Computed values

formula & symmetry & case & theory & remark & result & lab value \\
\hline
zirconium carbosulfide MAX phase & - & substitutional Sc impurity at the Zr site, 1/16 substitution & DFT (r2SCAN) & - & density of states within about 0.4 eV of the Fermi level 0.208 states/eV per atom & - \\
ZrTi2O & Cmmm & (100) surface, 11.7 Å film & PET-OMAD-S (machine-learned potential) & - & surface energy 1.7 J/m2 & - \\
TiNb$_3$Mo$_2$C$_3$ & P3m1, #156 & substitutional vanadium impurity at the Ti site, 1/4 substitution & DFT (LDA) & doubtful: it includes the strain energy of another functional's geometry & substitution energy 0.5 eV & - \\
NaTh$_3$ & Pm$\bar{3}$m, #221 & substitutional K impurity at the Na site, 1/8 substitution & DFT (r2SCAN) & doubtful & substitution energy 1.3 eV & - \\
TaMoS$_2$Se$_2$ & P3m1, #156 & - & DFT-PBE & doubtful & density of states within about 0.4 eV of the Fermi level 0.349 states/eV per atom & - \\
copper (Cu) & - & neutral monovacancy, 27 atoms/cell & DFT-PBEsol & - & mean outward shift of the defect site's first shell of neighbours -0.026 Å; largest shift of a host atom 0.026 Å & - \\
palladium monosilicide (PdSi) & P4/nmm, #129 & - & DFT (LDA) & - & volume 14 Å³/atom & PdSi (Pnma): volume 14.51 Å³/atom (diffraction) \\
gallium telluride (GaTe) & - & neutral Te-site vacancy in a sheet, 36-site supercell, μ_Te at the Te-rich limit & PET-OMat-S (machine-learned potential) & - & formation energy 2.4 eV & - \\
In$_2$GaPSb$_2$(010) slab & Imm2, #44 & 20.0-Å-thick slab & DFT-PBE & - & mean distance to the nearest neighbour 2.610 Å; distance between the film's outermost nuclei 18.19 Å; shortest distance between two atoms 2.527 Å & - \\
Al3PAs2 & P3m1 & - & DFT-PBE & - & lattice constant a 3.998 Å; lattice constant c 9.793 Å & - \\
CoNiGeSi$_3$ & R3m, #160 & - & DFT-PBE & - & lattice constant a 3.862 Å; lattice constant c 19.01 Å; density 5.569 g/cm³; mean distance to the nearest neighbour 2.337 Å; shortest distance between two atoms 2.298 Å & - \\
boron nitride (BN) & Fmm2, #42 & two-dimensional crystal, number of layers: 3 & PBE0@PBE & - & electron affinity 1.0 eV & BN (cubic, F-43m): electron affinity -0.3 eV \\
ordered Ge$_{0.5}$Si$_{2.5}$N$_4$ & Pm, #6 & - & hybrid DFT (HSE06) & - & theoretical widest gap near the Fermi level 5.418 eV; theoretical gap between filled and empty levels 5.418 eV & - \\
BC$_2$N & Pmm2, #25 & neutral C-on-B antisite defect, 32-atom supercell, elemental reference states & PET-OMat-S (machine-learned potential) & - & formation energy 1.8 eV & - \\
ZrTiSi4 & Amm2 & (010) surface, 5.4 Å film & DFT-PBEsol & - & mean distance to the nearest neighbour 2.509 Å; distance between the film's outermost nuclei 3.881 Å; shortest distance between two atoms 2.385 Å & - \\
ordered SnS$_{1.25}$Se$_{0.75}$ & R3m, #160 & substitutional Br impurity at the S site (site 3 of 3), with 20% bromine & DFT (LDA) & - & lattice constant a 7.472 Å; lattice constant c 18.06 Å; mean distance from the doped site to its 3 nearest neighbours 2.883 Å; change in volume per atom 2.432 % & - \\
HfZrRu2Sb2 & R3m & (11-20) surface, 8.8 Å film & DFT-PBE & - & work function 3.7 eV & - \\
Nb$_3$CN$_2$ & I4/mmm, #139 & - & PET-OMat-S (machine-learned potential) & - & elastic constant C44 100.1 GPa; Poisson's ratio (Hill average) 0.282 & - \\
3R-molybdenum diselenide & - & two-dimensional crystal, number of layers: 4 & PBE+D3(BJ) & doubtful & ionization potential 5.0 eV & - \\
zinc-blende Si$_{0.5}$Ge$_{0.5}$(110) slab & - & hydrogen-terminated film, 13.9 Å thick & DFT (LDA) & - & ionization potential 4.5 eV & - \\
NaAu$_2$ & I4$_1$/amd, #141 & neutral Au-on-Na antisite defect, biaxial ε$_∥$ = -0.5% on (001), 24 atoms/cell & DFT (r2SCAN) & - & density of states within about 0.4 eV of the Fermi level 0.249 states/eV per atom & - \\
LaAgPb$_5$ & P4/mmm, #123 & - & DFT-PBEsol & - & density of states within about 0.4 eV of the Fermi level 0.484 states/eV per atom & - \\
ordered In$_{0.4}$Ga$_{0.2}$Al$_{0.4}$P & Cm, #8 & substitutional Sb impurity at the P site (site 3 of 5), 1/15 substitution & PBEsol+D3 & doubtful: it includes the strain energy of another functional's geometry & substitution energy 0.7 eV & - \\
zeta′-Au$_5$Sn & R32, #155 & substitutional Al impurity at the Sn site, 1/4 substitution & DFT (LDA) & doubtful & substitution energy -0.6 eV & - \\